MACE-MPA-0 (machine-learned potential) gives WCu [Pm-3m] an average volume per atom of 13.7 A^3/atom.

MACE-MPA-0 (machine-learned potential) gives ScGa$_2$AlSe$_6$ [R3] an average volume per atom of 22.9 A^3/atom.

SevenNet-l3i5+D3(BJ) (machine-learned potential) predicts that rhombohedral LaAlO3 [R-3c] has a relative total energy (Imma phase taken as zero) of -0.04 meV/atom.

PBE+D3(BJ) gives In$_2$GeSiO$_7$ [Cm] (remark: doubtful: it includes the strain energy of another functional's geometry) a ΔH$_f$ of -1.97 eV atom⁻¹.

PBE gives cubic Na3SbSe4 [I-43m] (remark: without LO-TO splitting) a highest Γ-point phonon frequency of 240 cm^-1.

r2SCAN predicts that MgZnO2 [P3m1] (remark: without LO-TO splitting) has a highest Γ-point phonon frequency of 541 cm^-1.

LDA gives KCaF$_3$ [Pm-3m] a lowest zone-centre optic mode frequency (negative when imaginary) of -65.77 cm^-1.

LDA predicts that Cu$_2$CdSnO$_4$ [P312] (+3% biaxial strain in the (10-10) plane, other dimensions held) has a DOS near E$_F$ (about ±0.4 eV) of 0.214 states/eV per atom.

GFN1-xTB (tight binding) gives In$_4$AlGa$_3$N$_7$P [Pm] (+3% biaxial strain in the (001) plane) a strain energy per atom of 10.36 meV/atom and a direction-averaged in-plane stress σ$_{ip}$ (positive for tension) of 3.415 GPa.

SevenNet-l3i5 (machine-learned potential) predicts that a two-dimensional crystal of Bi$_2$S$_3$ has a mean in-plane stiffness (2D Young's modulus) of 50.47 N/m.

RPBE gives Ta$_2$O$_5$ [Cmmm] (-2% biaxial strain in the (100) plane) an average volume per atom of 13.9 A^3/atom. When unstrained Ta2O5 (Pmmm) is measured, the volume is 12.73 Å³/atom (diffraction).

PBEsol predicts that ordered Nb$_{0.5}$Ta$_{0.5}$Si [P4/mmm] (on the lattice of HfTaSi2) has an elastic Debye temperature θ$_D$ of 353.3 K.